First-principles data

α-aluminium hydride; MACE-MPA-0+D3(BJ) (machine-learned potential); average volume per atom 9 A^3/atom [experiment: AlH3 (Pnnm): volume 9.52 Å³/atom (293 K, diffraction)]
tetragonal Al1 Pt3 in I4/mcm, Cd-on-Al substitution (CdAl), substitution level 1/8; PET-OMat-S (machine-learned potential); energy of substitution 2.2 eV
tetragonal Br3 P1 Sc2 in P4/mmm; PBE+rVV10L (remark: doubtful: it includes the strain energy of another functional's geometry); ΔHf -1.4 eV/atom
hexagonal trisodium bismuthide(0001) slab in P63/mmc, d_slab = 9.6 Å; DFT-LDA; surface energy γ 0.3 J/m2
zinc-blende SnC in F-43m, neutral Sn vacancy, 32-atom cell; DFT-LDA; avg. 1NN radial relaxation around the defect (+ outward, − inward) 0.180 Å; maximum host-atom displacement 0.180 Å
α-zirconium monosilicide(001) slab in Pnma, d_slab = 5.3 Å; GGA-PBEsol; theoretical energy gap 0.0 eV [experiment: bulk ZrSi (B27, Pnma): band gap 0 eV (metallic, no gap)]
monoclinic ZrTiO4 (zirconium titanate) in P21, (100) slab, d_slab = 4.8 Å; DFT-LDA; mean nearest-neighbour distance 1.897 Å; slab thickness between the outermost nuclei 4.090 Å; min. internuclear distance 1.766 Å
tetragonal Pb3 S1 Se1 Te1(100) slab in I4mm, d_slab = 8.7 Å; GGA-PBE; electron affinity (EA) 3.8 eV